Crystal & Symmetry & System & Theory & Remark & Result & experiment \\
\hline
Pt2Si & P-62m & +2.4% uniaxial strain along [0001] & DFT-r2SCAN & - & DOS within ~0.2 eV of E$_{F}$ 0.203 states/eV per atom; strain energy 3.279 meV per atom; uniaxial stress σ (positive in tension) 2.903 GPa & - \\
beta-bismuth tantalate & - & at 5 GPa & MACE-MPA-0 (machine-learned potential) & - & cell volume per atom 13 Å3/atom & BiTaO4 (Pnna) at ambient pressure: volume 13.72 Å³/atom (diffraction) \\
ZnO & F-43m & +1.5% uniaxial strain along [111] & RPBE & - & cell volume per atom 13 Å3/atom & unstrained ZnO (P63mc): volume 11.90 Å³/atom (298 K, diffraction) \\
LaLuAl$_{2}$O$_{6}$ & P4/mmm, no. 123 & at 10 GPa & r²SCAN+rVV10 & - & harmonic average of the effective mass of holes over crystal directions 0.865 m_e & - \\
rock-salt HfN & Fm-3m & - & RPBE & without LO-TO splitting & maximum zone-center phonon frequency (no LO-TO splitting) 473 cm-1 & - \\
VPt2Se6 & P-3m1 & - & rev-vdW-DF2 & - & formation energy from the elements -0.5 eV/atom & - \\
Ga$_{2}$AlPAs$_{2}$ & Imm2, no. 44 & -1% biaxial strain parallel to (001) & PET-OMat-S (machine-learned potential) & - & cell volume per atom 22 Å3/atom & - \\
La$_{2}$AlTaO$_{7}$ & Cmmm, no. 65 & - & DFT-r2SCAN & - & cell volume per atom 14 Å3/atom & - \\
CaMg$_{2}$Bi$_{2}$ & P$\bar{3}$m1, no. 164 & uniaxially strained by +0.5% along [1$\bar{1}$00] & DFT-PBEsol & - & cell volume per atom 30 Å3/atom & unstrained CaMg2Bi2 (P-3m1): volume 29.76 Å³/atom (diffraction) \\
La2MnAlO6 & P4/mmm & at 4 GPa & vdW-DF-cx & doubtful & spin polarization near E$_{F}$ -39.81 % & - \\
ZrSO5 & Pnma & - & SevenNet-l3i5 (machine-learned potential) & - & lowest ω$_{opt}$(Γ) (< 0 if imaginary) -45.15 cm-1 & - \\
Si$_{2}$SbAsTe$_{5}$ & P3m1, no. 156 & P3m1-ordered, unlike-pair fraction 10% & rev-vdW-DF2 & - & formation energy from the elements 0.1 eV/atom & - \\
ordered Hf$_{0.25}$Ti$_{0.75}$O$_{2}$ & I4/mmm, no. 139 & - & DFT-r2SCAN & - & formation energy from the elements -3.2 eV/atom & - \\
Mn2SeTe & P-6m2 & - & DFT (LDA) & doubtful & DOS within ~0.2 eV of E$_{F}$ 0.152 states/eV per atom & - \\
Hf$_{2}$ZrSiO$_{8}$ & I$\bar{4}$m2, no. 119 & - & DFT-PBE & - & cell volume per atom 12 Å3/atom & - \\
NaIn$_{3}$ & Pm$\bar{3}$m, no. 221 & - & DFT-PBEsol & - & longitudinal sound velocity v$_{l}$ (polycrystalline) 2.937 km/s; polycrystalline transverse sound velocity 1.503 km/s; θ$_{D}$ from elastic constants 172.0 K & - \\